First-principles data

YTiNbIr2 (I-4m2, no. 119) by r2SCAN -> lattice parameter a 4.344 Å, c 10.51 Å
Ba3LaTi4O12 (P4/mmm) by r2SCAN -> lattice parameter a 5.634 Å, c 7.935 Å
Ti2PtNiSi2 (R3m, no. 160), Nb_{Ti} center (10-fold site), 1 out of 8 by r2SCAN -> lattice parameter a 4.042 Å, c 19.91 Å, ⟨d⟩ from the doped site to its 10 NNs 2.698 Å, ΔV_atom/V_atom 0.624 %
CuPt-ordered Ga2PAs (R3m) by r2SCAN -> lattice parameter a 3.931 Å, c 19.26 Å
MnNiP (P-62m, no. 189) by PBEsol -> lattice parameter a 5.779 Å, c 3.401 Å
NbS (P3m1) by PBEsol -> lattice parameter a 3.264 Å, c 3.287 Å
RbScSe2O6 (P63mc) by HSE06 -> lattice parameter a 5.609 Å, c 12.69 Å; vs lab value: a = 5.593, c = 12.233 Å (298 K, diffraction)
CaAuAs (P31m, no. 157), S_{As} center (next to 3 Au and 6 Ca), 1 out of 9 by r2SCAN -> lattice parameter a 7.372 Å, c 4.160 Å, ⟨d⟩ from the doped site to its 9 NNs 3.053 Å, ΔV_atom/V_atom 3.033 %